First-principles data

formula & space group & system & expt. & theory & remark & result \\
\hline
K3NiO2 & P42/mnm & - & - & PBEsol & - & ΔE$_{f}$ -1.03 eV atom⁻¹ \\
Lu4AlSiNO8 & P21/c & - & - & HSE06 & without LO-TO splitting & highest Γ-point phonon frequency 1062 cm^-1 \\
SnBiO4 & I-4m2 & - & - & MACE-MPA-0 (machine-learned potential) & - & ΔE$_{f}$ -1.42 eV atom⁻¹ \\
tetragonal TiCu$_{2}$Ga$_{5}$ & I4/mmm, tetragonal & - & - & PET-OMAD-S (machine-learned potential) & - & atomic volume 14.1 Å^3/atom \\
cubic Pt$_{3}$Sn & Fm-3m, cubic & - & Pt3Sn (Pm-3m): volume = 16.00 Å³/atom (diffraction) & OFR2 & - & atomic volume 16.4 Å^3/atom \\
Sr4ZnCdSi4O2S12 & P-4 & +1% uniaxial strain along [100] & - & PBEsol & doubtful & directional harmonic mean hole mass ⟨1/m$_{h}$*⟩⁻¹ 1.170 m_e \\
AuAs3O8 & C2/m & - & - & r²SCAN & - & crystal density 5.280 g/cm3; nearest-neighbor distance averaged over all atoms 1.732 angstrom; cell length a 8.083 angstrom; cell parameter along the b axis 5.230 angstrom; cell parameter along the c axis 8.276 angstrom; ∠(a, c) of the conventional cell 98.73 deg \\
orthorhombic MgSn$_{2}$Sb$_{2}$ & Cmc2$_{1}$, orthorhombic & - & - & r2SCAN-L & - & near-Fermi-level density of states (DOS, window half-width ≈ 0.2 eV) 0.267 states/eV per atom \\
rhombohedral Ti$_{3}$PtS$_{8}$ & R-3m, rhombohedral & - & - & r2SCAN+D3(BJ) & - & computed electronic band gap 0.32 eV \\
InGaZnO4 & R3m & +4.5% shear strain between [11-20] and [1-100] & - & PBEsol & - & strain-induced change in total energy 4.084 meV/atom; shearing stress 2.508 GPa \\
Li2TeCl6 & P-31m & - & - & SevenNet-l3i5+D3(BJ) (machine-learned potential) & - & atomic volume 23.3 Å^3/atom \\
rhombohedral ordered Hg$_{0.5}$Zn$_{0.5}$O & R-3m, rhombohedral & biaxial ε$_{∥}$ = -1.6%, (10-10) plane & - & HSE06 & doubtful: a label or description may not fit the structure that was computed & atomic volume 13.3 Å^3/atom \\
orthorhombic In$_{5}$GaAs$_{3}$Sb$_{3}$ & Pmm2, orthorhombic & (100) plane strained biaxially by +1.5%, remaining dimensions unchanged & - & r²SCAN & - & strain-induced change in total energy 5.075 meV/atom; direction-averaged in-plane stress σ$_{ip}$ (positive for tension) 1.737 GPa \\
LaTaN2O & Fmmm & started as C2/m & - & RPA@r2SCAN & - & relative energy vs. the Fmmm polymorph 0.520 meV/atom \\
triclinic C$_{16}$H$_{24}$Cl$_{2}$N$_{2}$O$_{4}$ & P-1, triclinic & biaxial ε$_{∥}$ = +1%, (001) plane & - & HSE06+D3 & - & computed minimum direct band gap 2.599 eV; strain-induced change in total energy -0.073 meV/atom; direction-averaged in-plane stress σ$_{ip}$ (positive for tension) 0.178 GPa \\
rhombohedral Zn$_{3}$Hg$_{2}$SeTe$_{4}$ & R3m, rhombohedral & - & - & Stillinger-Weber (force field) & - & lowest optical phonon frequency at Γ (imaginary shown as negative) 26.35 cm^-1 \\
triclinic MgGa$_{2}$SSe$_{3}$ & P1, triclinic & +2% axial strain along [001] at fixed cross-section & - & r²SCAN & - & computed minimum direct band gap 2.520 eV \\
monoclinic CdSnAsSb & Cc, monoclinic & uniaxially strained by -2% along [001] & - & MACE-MPA-0 (machine-learned potential) & - & atomic volume 32.3 Å^3/atom \\
cubic Rb$_{2}$MgCdF$_{6}$ & Fm-3m, cubic & - & - & PBEsol & - & compression modulus 67 GPa \\
Ni3B2 & Immm & - & - & PBEsol & - & atomic volume 8.3 Å^3/atom \\
orthorhombic In$_{3}$BAl$_{2}$Sb$_{6}$ & Pmm2, orthorhombic & - & - & HSE06 & - & computed electronic band gap 0.46 eV \\
Ga2Hf2O7 & C2/m & - & - & GW (G₀W₀@HSE06) & - & computed minimum direct band gap 4.991 eV \\
tetragonal Cr$_{5}$Cu & P4/mmm, tetragonal & - & - & PBEsol & - & compression modulus 252 GPa \\
monoclinic CsCrSb$_{2}$S$_{7}$ & C2, monoclinic & - & - & PBEsol & without LO-TO splitting & highest Γ-point phonon frequency 392 cm^-1 \\